[r2SCAN meta-GGA] NbSn5 (space group Pmma), V substituting for Nb, 1 in 4: a = 9.784 Å, length of lattice vector b = 4.108 Å, cell length c = 7.352 Å, average distance from the dopant site to its 9 nearest neighbors = 2.868 Å, ΔV/V (per-atom volumes) = -0.927 %
[r2SCAN meta-GGA] yttrium scandium indium nitride Y₂Sc₄InN₇ (space group Imm2, no. 44): a = 3.273 Å, length of lattice vector b = 4.668 Å, cell length c = 22.93 Å
[r2SCAN meta-GGA] Ba₂CuO₂F (space group R-3m, no. 166), Ni replacing Cu (NiCu), 1 out of 7: a = 4.235 Å, cell length c = 24.88 Å, average distance from the dopant site to its 2 nearest neighbors = 1.757 Å, ΔV/V (per-atom volumes) = -0.197 %
[r2SCAN meta-GGA] scandium copper selenide ScCuSe₂ (space group P3m1, no. 156), Cd replacing Cu (CdCu), 1 out of 9: a = 3.923 Å, cell length c = 6.409 Å, average distance from the dopant site to its 4 nearest neighbors = 2.591 Å, ΔV/V (per-atom volumes) = 2.142 %
[r2SCAN meta-GGA] intermetallic Ti₅Pd (space group Cmmm, no. 65), W replacing Ti (WTi) (site 3 of 3), 2.22% W doping: a = 4.430 Å, length of lattice vector b = 13.79 Å, cell length c = 3.226 Å, average distance from the dopant site to its 14 nearest neighbors = 2.936 Å, ΔV/V (per-atom volumes) = -0.254 %
[r2SCAN meta-GGA] intermetallic Ag₃Al₅ (space group P4mm, no. 99), Cd replacing Al (CdAl) (site 5 of 5), 1 out of 20: a = 2.877 Å, cell length c = 15.91 Å, average distance from the dopant site to its 12 nearest neighbors = 2.891 Å, ΔV/V (per-atom volumes) = 1.041 %
[r2SCAN meta-GGA] rubidium iridium telluride RbIrTe₂ (space group R-3m, no. 166): a = 4.135 Å, cell length c = 23.93 Å, calculated density = 7.493 g/cm3, average nearest-neighbor distance = 2.933 Å, smallest interatomic separation = 2.707 Å
[r2SCAN meta-GGA] La₃PSe₂ (space group C2/m, no. 12): a = 7.444 Å, length of lattice vector b = 12.90 Å, cell length c = 7.498 Å, calculated density = 5.922 g/cm3, average nearest-neighbor distance = 2.994 Å, conventional-cell β = 109.3 deg
[r2SCAN meta-GGA] barium rhodium germanide BaRh₃Ge₂ (space group Imma, no. 74), As replacing Ge (AsGe), 1 out of 12: a = 7.298 Å, length of lattice vector b = 10.19 Å, cell length c = 5.873 Å, average distance from the dopant site to its 6 nearest neighbors = 2.485 Å, ΔV/V (per-atom volumes) = 0.117 %
[r2SCAN meta-GGA] intermetallic La₅Ag₄Cu (space group P4/mmm, no. 123): a = 3.779 Å, cell length c = 18.93 Å, calculated density = 7.307 g/cm3, average nearest-neighbor distance = 3.256 Å, mean nearest-neighbour (NN) distance of copper for a coordination number of 8 = 3.175 Å
[r2SCAN meta-GGA] calcium cobalt copper nitride Ca₂CoCuN₂ (space group Pmmm, no. 47), Ir replacing Co (IrCo), 1 out of 4: a = 3.576 Å, length of lattice vector b = 3.695 Å, cell length c = 6.921 Å, average distance from the dopant site to its 2 nearest neighbors = 1.868 Å, ΔV/V (per-atom volumes) = 1.409 %
[r2SCAN meta-GGA] YSc2Ga3N6 (space group C2/m), Al substituting for Ga (site 1 of 2), 1 in 9: a = 5.449 Å, length of lattice vector b = 9.566 Å, cell length c = 5.299 Å, average distance from the dopant site to its 6 nearest neighbors = 2.133 Å, ΔV/V (per-atom volumes) = -0.545 %
[r2SCAN meta-GGA] Ag₂CdSnS₂Se₂ (space group C2, no. 5): a = 13.49 Å, length of lattice vector b = 5.854 Å, cell length c = 5.875 Å
[r2SCAN meta-GGA] Ca₃Pd₉B₂Ge (space group P-3, no. 147): a = 5.806 Å, cell length c = 8.739 Å
[r2SCAN meta-GGA] La3Te4 (space group I-43d): a = 9.716 Å; vs observed: a = 9.619 Å (diffraction)
[r2SCAN meta-GGA] HgZnSSe (space group Pm, no. 6): a = 7.064 Å, length of lattice vector b = 4.063 Å, cell length c = 10.12 Å
[r2SCAN meta-GGA] LaAgSb (space group P63/mmc): a = 4.717 Å, cell length c = 17.04 Å
[r2SCAN meta-GGA] Chevrel phase CaMo₆Se₈: a = 9.611 Å, cell length c = 11.91 Å; vs observed: a = 9.5, c = 11.83 Å (rhombohedral, hexagonal axes)
[r2SCAN meta-GGA] In₇AsSb₆ (space group R3m, no. 160): a = 4.594 Å, cell length c = 78.72 Å
[r2SCAN meta-GGA] Ge2SiC (space group R3m), Ga substituting for Si (next to 3 C and 1 Si), 12.5% Ga: a = 3.557 Å, cell length c = 36.58 Å, average distance from the dopant site to its 4 nearest neighbors = 2.275 Å, ΔV/V (per-atom volumes) = 0.107 %
[HSE06 hybrid DFT] K2TlCl3 (space group Immm): a = 4.523 Å, length of lattice vector b = 6.399 Å, cell length c = 13.61 Å, calculated density = 3.278 g/cm3, average nearest-neighbor distance = 3.175 Å, smallest interatomic separation = 3.164 Å
[HSE06 hybrid DFT] silver zinc gallium sulfide AgZn₂GaS₄ (space group I-42m, no. 121): a = 5.583 Å, cell length c = 10.69 Å, calculated density = 4.352 g/cm3, average nearest-neighbor distance = 2.337 Å, smallest interatomic separation = 2.286 Å
[r2SCAN meta-GGA] zirconium rhodium silicide Zr₂Rh₃Si (space group R-3m, no. 166), In replacing Si (InSi), 1 out of 4: a = 5.350 Å, cell length c = 11.85 Å, average distance from the dopant site to its 6 nearest neighbors = 2.647 Å, ΔV/V (per-atom volumes) = 2.766 %
[r2SCAN meta-GGA] Fe2IrCo5 (space group I4/mmm): a = 3.979 Å, cell length c = 11.81 Å